Simulation summary

[DFT (r2SCAN)] BeO4Te [#82], +1.8% shear strain between [100] and [001] (remark: without LO-TO splitting): maximum zone-center phonon frequency (no LO-TO splitting) = 845 1/cm
[DFT (PBEsol)] Cu3NaO2 [#166] (remark: without LO-TO splitting): maximum zone-center phonon frequency (no LO-TO splitting) = 663 1/cm
[SevenNet-0 (machine-learned potential)] O4SiSn [#30] (remark: doubtful: it relaxed to a cell whose proportions differ from the given one's by over 8%; without LO-TO splitting): maximum zone-center phonon frequency (no LO-TO splitting) = 895 1/cm
[DFT (PBEsol)] GeSi3 [C2/m], at 4 GPa (remark: without LO-TO splitting): maximum zone-center phonon frequency (no LO-TO splitting) = 524 1/cm [measured: Si0.75Ge0.25 (diamond-type random alloy, Fd-3m): highest zone-centre phonon = 502 cm⁻¹ (film, 300 K, Raman scattering)]
[MACE-MPA-0 (machine-learned potential)] AuNi3 [#44] (remark: without LO-TO splitting): maximum zone-center phonon frequency (no LO-TO splitting) = 244 1/cm
[r2SCAN+D3(BJ)] KNbO3 [#99], +1.6% uniaxial strain along [100] (remark: without LO-TO splitting): maximum zone-center phonon frequency (no LO-TO splitting) = 592 1/cm [measured: unstrained KNbO3 (orthorhombic perovskite, Amm2): highest zone-centre phonon = 600 cm⁻¹ (ceramic, 300 K, Raman)]
[Stillinger-Weber (force field)] Zn4S3Se [P3m1], at 4.5 GPa (remark: without LO-TO splitting): maximum zone-center phonon frequency (no LO-TO splitting) = 486 1/cm
[DFT (PBE)] Ge-IV, at 4 GPa (remark: without LO-TO splitting): maximum zone-center phonon frequency (no LO-TO splitting) = 255 1/cm [measured: Ge (diamond cubic, Fd-3m) at ambient pressure: highest zone-centre phonon = 300.5 cm⁻¹ (300 K, micro-Raman spectroscopy)]
[PET-OMat-S (machine-learned potential)] MgHgCd3S5 [R3m] (remark: without LO-TO splitting): maximum zone-center phonon frequency (no LO-TO splitting) = 350 1/cm
[DFT (PBEsol)] TaGe2 [I4/mmm] (remark: doubtful: differences from other cells or methods may come from unequal k-meshes, smearings or other settings; without LO-TO splitting): maximum zone-center phonon frequency (no LO-TO splitting) = 227 1/cm
[DFT (r2SCAN)] C2SiZr [#156] (remark: without LO-TO splitting): maximum zone-center phonon frequency (no LO-TO splitting) = 840 1/cm
[DFT (PBEsol)] AlBaHSi [#156] (remark: without LO-TO splitting): maximum zone-center phonon frequency (no LO-TO splitting) = 1234 1/cm
[DFT (PBE)] Ba2HfPbO6 [P4/mmm] (remark: without LO-TO splitting): maximum zone-center phonon frequency (no LO-TO splitting) = 659 1/cm
[DFT (PBEsol)] InAlN2 [R3m], at 8 GPa (remark: without LO-TO splitting): maximum zone-center phonon frequency (no LO-TO splitting) = 763 1/cm
[rVV10] Ge2Sc2Se5 [#164] (remark: without LO-TO splitting): maximum zone-center phonon frequency (no LO-TO splitting) = 264 1/cm
[DFT (PBE)] SiC [P3m1], -0.75% biaxial strain in the (0001) plane (remark: without LO-TO splitting): maximum zone-center phonon frequency (no LO-TO splitting) = 916 1/cm [measured: unstrained SiC (3-layer polytype, F-43m): highest zone-centre phonon = 795 cm⁻¹ (Raman)]
[GFN1-xTB (tight binding)] Bi4GeSe8Sn [#12] (remark: without LO-TO splitting): maximum zone-center phonon frequency (no LO-TO splitting) = 221 1/cm
[DFT (PBE)] MoTa2Zn [#225] (remark: without LO-TO splitting): maximum zone-center phonon frequency (no LO-TO splitting) = 201 1/cm
[DFT (PBE)] S2TeZn3 [#119] (remark: without LO-TO splitting): maximum zone-center phonon frequency (no LO-TO splitting) = 290 1/cm
[DFT (PBEsol)] AsSe3Tl3 [#160] (remark: without LO-TO splitting): maximum zone-center phonon frequency (no LO-TO splitting) = 233 1/cm
[DFT (LDA)] Pt2STe, nanosheet (remark: without LO-TO splitting): maximum zone-center phonon frequency (no LO-TO splitting) = 280 1/cm
[PET-OMAD-S (machine-learned potential)] GeSe, sheet, +2% biaxial strain in its plane (remark: without LO-TO splitting): maximum zone-center phonon frequency (no LO-TO splitting) = 236 1/cm
[DFT (PBEsol)] B2 HgLi, -1.5% uniaxial strain along [110] (remark: without LO-TO splitting): maximum zone-center phonon frequency (no LO-TO splitting) = 285 1/cm
[PET-MAD-S 1.6 (machine-learned potential)] LuNaO2 [#166] (remark: without LO-TO splitting): maximum zone-center phonon frequency (no LO-TO splitting) = 476 1/cm
[DFT (PBEsol)] naquite (FeSi) (remark: without LO-TO splitting): maximum zone-center phonon frequency (no LO-TO splitting) = 482 1/cm [measured: highest zone-centre phonon = 454 cm⁻¹ (cubic B20, single crystal, 4 K, far-infrared reflectivity)]
[optB88-vdW] SnReS4 [P-6m2] (remark: without LO-TO splitting): maximum zone-center phonon frequency (no LO-TO splitting) = 390 1/cm
[MACE-MPA-0+D3(BJ) (machine-learned potential)] Cu7NaO4 [#10] (remark: without LO-TO splitting): maximum zone-center phonon frequency (no LO-TO splitting) = 637 1/cm
[DFT (PBE)] cubic perovskite KO3Ta, +2.4% biaxial strain in the (111) plane, other dimensions held (remark: without LO-TO splitting): maximum zone-center phonon frequency (no LO-TO splitting) = 467 1/cm [measured: unstrained KO3Ta (Pm-3m): highest zone-centre phonon = 543 cm⁻¹ (powder, 300 K, infrared reflectivity)]
[DFT (PBE)] AlAsGaSb [#160] (remark: without LO-TO splitting): maximum zone-center phonon frequency (no LO-TO splitting) = 343 1/cm
[DFT (r2SCAN)] TiAl [P-6m2] (remark: without LO-TO splitting): maximum zone-center phonon frequency (no LO-TO splitting) = 353 1/cm
[PET-OMat-S (machine-learned potential)] MoOS [#216], +3.6% shear strain between [001] and [110] (remark: without LO-TO splitting): maximum zone-center phonon frequency (no LO-TO splitting) = 395 1/cm
[DFT (LDA)] AsIn, -1.5% uniaxial strain along [111] (remark: without LO-TO splitting): maximum zone-center phonon frequency (no LO-TO splitting) = 219 1/cm [measured: unstrained AsIn (zincblende, F-43m): highest zone-centre phonon = 217.4 cm⁻¹ (300 K, polarized micro-Raman)]